Computed values

Crystal; Symmetry; Functional; Calculated min. direct gap [eV]; measured
CaMg2N2 (calcium magnesium nitride); P-3m1; HSE06; 3.25; band gap 3.2 eV (trigonal P-3m1, powder, 300 K, diffuse reflectance)